Calculated properties

We ran SevenNet-l3i5+D3(BJ) (machine-learned potential) on Ga4Te2SeS (P3m1) and found that its min. optical phonon freq. at Γ (imag. as negative) is 15.37 cm-1.
We ran MACE-MPA-0 (machine-learned potential) on TiTaSi4 (No. 22) (-0.8% uniaxial strain along [100]) and found that its mean atomic volume is 14.3 Å³/atom.
When zinc-blende CdSe (+1.5% biaxial strain in the (111) plane) is calculated with GW (G₀W₀@PBE), the calculated energy band gap is 1.13 eV. In the lab, unstrained CdSe (sphalerite, F-43m) shows a band gap of 1.7 eV (300 K, direct).
We ran PBEsol on SrGe2 (No. 164) and found that its mean atomic volume is 25.1 Å³/atom. As measured, SrGe2 (P-3m1) has a volume of 25.11 Å³/atom (diffraction).
We ran PBE+D3(BJ) on SnMoS3Se (P3m1) and found that its ρ_calc is 5.372 g cm⁻³, its mean distance to the closest neighbouring atom is 2.528 Å, its lattice parameter a is 3.372 Å and its average nearest-neighbor distance at the 6-coordinate Sn site is 2.630 Å.
When L12 Fe3Pt (No. 221) is calculated with PBE, the mean atomic volume is 13.1 Å³/atom. Measurements on Fe3Pt (Pm-3m) find a volume of 14.49 Å³/atom (diffraction).
We ran PBEsol on a sheet of Ge (remark: doubtful) and found that its vacuum work function is 4.78 eV.
We ran HSE06@PBE on a sheet of MoSe2 (-0.5% biaxial strain in its plane) and found that its calculated energy band gap is 1.99 eV.